Formula; Symmetry; System; experiment; Theory; Remark; Result
Al₂SSe₂; #8; lattice fixed to that of Ga₂SSe₂; -; r2SCAN; -; theoretical band gap 1.8 eV
open-framework elemental silicon (Si24); -; (010) in-plane biaxial strain of -0.5%; unstrained Si (Fd-3m): highest zone-centre phonon 520 cm⁻¹ (Raman scattering); LDA; without LO-TO splitting; highest zone-center phonon 538 cm⁻¹
ZrTi3B2S2; P3m1; -; -; HSE12s; -; density of states within about 0.2 eV of the Fermi level 0.390 states/eV per atom
CuBa₂LiO₄; #123; -; -; PBEsol+U; -; theoretical band gap 0.3 eV
Zr₂P₂O; #12; (100) in-plane biaxial strain of -3%; -; PBEsol; without LO-TO splitting; highest zone-center phonon 598 cm⁻¹
BiCu₂LiS₄; #121; -; -; SevenNet-0 (machine-learned potential); -; lowest optical phonon at the zone centre (negative if imaginary) 54.13 cm⁻¹
Sr2SSe; P4/mmm; -0.75% biaxial strain in the (110) plane; -; PBEsol; -; "energy relative to the unstrained cell 1.353 meV/atom; mean in-plane stress, positive in tension -0.992 GPa"
indium monoantimonide; #63; (010) in-plane biaxial strain of +2.4%; -; PBEsol; doubtful: it relaxed to a cell whose proportions differ from the given one's by over 8%; lowest optical phonon at the zone centre (negative if imaginary) 15.47 cm⁻¹
MgCd₂STe₂; #119; -; -; r2SCAN; -; hole mass (harmonic mean over directions) 0.352 m_e
GeSi₃O₈; #47; -; -; r2SCAN; -; theoretical smallest direct gap 4.947 eV
Sr3Ca2Bi2O2; P-4m2; -; -; LDA (VWN); -; theoretical smallest direct gap 0.495 eV
BaSrY4O8; F-43m; -; -; PBEsol; -; "mean electronic relative permittivity 3.894; long-wavelength refractive index (mean over directions) 1.973; birefringence (extraordinary less ordinary index) 0.000"
MnVRb₂F₆; #225; -; -; HSE06; -; largest spin moment on one atom 4.473 μB
titanium orthosilicate; #65; -; Ti0.5Si0.5O2 (alloy): static permittivity 23 (sol-gel film calcined at 600 C, 0.5 kHz to 13 MHz, approximate); PBEsol; doubtful; static dielectric constant 103
fct PtCo; -; +1% [001] uniaxial strain; -; PBEsol; without LO-TO splitting; highest zone-center phonon 220 cm⁻¹
n = 2 Ruddlesden–Popper Ti₂Sr₃O₇; -; under +0.75% shear between [100] and [001]; unstrained Ti2Sr3O7 (I4/mmm): electronic permittivity 4.7 (powder, infrared reflectivity fit); PBEsol; -; "lowest optical phonon at the zone centre (negative if imaginary) 82.68 cm⁻¹; mean electronic relative permittivity 5.439; long-wavelength refractive index (mean over directions) 2.332"
Rb5AgO2Te; P4/mmm; -; -; r2SCAN+D4; -; static dielectric constant 7
V₂Na₂Br₅Cl; #38; -; -; r2SCAN; "not the ground state; doubtful"; hole mass (harmonic mean over directions) 2.707 m_e
2H-CuAlO2; P63/mmc; -1.5% uniaxial strain along [1-100]; -; LDA; -; "energy relative to the unstrained cell 2.130 meV/atom; uniaxial stress, positive in tension -4.460 GPa"
InBN2; I-42d; -; -; PBEsol; without LO-TO splitting; highest zone-center phonon 822 cm⁻¹
ZnCd5Se2Te4; P3m1; -; -; PBEsol; -; "shear modulus (Hill average) 15.12 GPa; Young's modulus (Hill average) 40.80 GPa; elastic constant C11 65.66 GPa; elastic constant C12 36.48 GPa; elastic constant C13 30.92 GPa"
InMgZr₂; #47; lattice fixed to that of Zr₂ZnIn; -; LAK; -; "density of states within about 0.2 eV of the Fermi level 0.697 states/eV per atom; mean Fermi velocity 3.201 10⁵ m/s"
Cd₄ZnS₂Se₃; #44; -; -; PBEsol; -; formation energy -0.6 eV per atom
InB₃Sb₂As₂; #38; (001) in-plane biaxial strain of -4.5%; -; PBEsol; -; "density of states within about 0.2 eV of the Fermi level 0.205 states/eV per atom; energy relative to the unstrained cell 36.38 meV/atom; mean in-plane stress, positive in tension -6.975 GPa"